Ta in Im-3m, -0.5% biaxial strain in the (111) plane; PET-OMAD-S (machine-learned potential); average volume per atom: 17.6 Å^3/atom; vs expt.: unstrained Ta (Im-3m): volume 18.06 Å³/atom (diffraction)
LiPd2Cu9 in P-3m1; HISS; average volume per atom: 12.7 Å^3/atom
NiPdZn$_{2}$As$_{2}$ in P$\bar{4}$m2, [100] axis strained uniaxially by -0.75%; HSE12s; average volume per atom: 16.1 Å^3/atom
Rb$_{4}$AuBr$_{3}$ in Cmmm; r²SCAN; average volume per atom: 41.8 Å^3/atom
InGa3P3Sb in R3m; r²SCAN+SOC; average volume per atom: 23.7 Å^3/atom
CrB-type scandium monosilicide in Cmcm; HISS; average volume per atom: 17.8 Å^3/atom
MoIr2Cu in P4/mmm; rev-vdW-DF2; average volume per atom: 14.0 Å^3/atom
Zn$_{2}$STe in R3m; PET-OMAD-S+D3(BJ) (machine-learned potential); average volume per atom: 22.7 Å^3/atom
CaNiPdSi2 in I-4m2; HSE12s; average volume per atom: 16.3 Å^3/atom
Cr3Si-type V$_{3}$Ge, [110] axis strained uniaxially by -2.4%; HSE06; average volume per atom: 13.1 Å^3/atom; vs expt.: unstrained V3Ge (Pm-3n): volume 13.48 Å³/atom (diffraction)
Al5Sb3O3 in Pmm2; HSE06; average volume per atom: 22.6 Å^3/atom
Nb$_{4}$Co in Fmmm; PBEsol; average volume per atom: 16.0 Å^3/atom
Ta$_{2}$NiAl$_{3}$ in P6$_{3}$/mmc; vdW-DF-cx; average volume per atom: 14.6 Å^3/atom
ScInAl$_{2}$N$_{4}$ in C2/m, at a pressure of 2 GPa; PET-OMat-S (machine-learned potential); average volume per atom: 10.2 Å^3/atom
LaPtSb in P6$_{3}$/mmc; r²SCAN+SOC; average volume per atom: 25.5 Å^3/atom
LiBa$_{2}$SbO in P4/mmm; r²SCAN; average volume per atom: 27.4 Å^3/atom
rhombohedral nickel trifluoride in R$\bar{3}$c; r²SCAN; average volume per atom: 10.6 Å^3/atom
MgZnTe$_{2}$ in P$\bar{4}$m2; LDA; average volume per atom: 29.4 Å^3/atom
Rb$_{3}$K$_{3}$TeS$_{2}$Se$_{3}$ in R3; r²SCAN; average volume per atom: 37.2 Å^3/atom
B1 zirconium nitride, [001] axis strained uniaxially by +2.4%; r²SCAN; average volume per atom: 12.2 Å^3/atom; vs expt.: unstrained ZrN (Fm-3m): volume 11.99 Å³/atom (diffraction)
La$_{3}$InS$_{6}$ in R3; r²SCAN; average volume per atom: 27.7 Å^3/atom; vs expt.: La3InS6 (P21212): volume 24.05 Å³/atom (diffraction)
Y$_{3}$Si$_{2}$ in P4/mbm; BEEF-vdW; average volume per atom: 23.6 Å^3/atom
Li3UO4 in I4/mmm, +1% uniaxial strain along [100]; OFR2; average volume per atom: 10.3 Å^3/atom
KHClI in Pm, at a pressure of 8 GPa; r²SCAN; average volume per atom: 22.5 Å^3/atom
B$_{2}$CTe in I$\bar{4}$2d; LDA; average volume per atom: 11.0 Å^3/atom
AlInSi$_{2}$S$_{6}$ in Cm, [100] axis strained uniaxially by +1.2%; rVV10; average volume per atom: 21.7 Å^3/atom
Ti$_{3}$Au$_{2}$ in I4/mmm; HSE06; average volume per atom: 16.9 Å^3/atom
Sc$_{3}$In$_{3}$GaN$_{7}$ in R3m, +1% (0001) biaxial strain; PBEsol; average volume per atom: 11.7 Å^3/atom
Y6MoO12 in R-3; r²SCAN; average volume per atom: 13.5 Å^3/atom
ScGaAl2N4 in Cmmm; PBEsol; average volume per atom: 9.4 Å^3/atom
MgS$_{2}$ in Pnnm; r²SCAN; average volume per atom: 19.4 Å^3/atom
MgZnO2 in R3m, -1% biaxial strain in the (0001) plane; PBEsol; average volume per atom: 11.7 Å^3/atom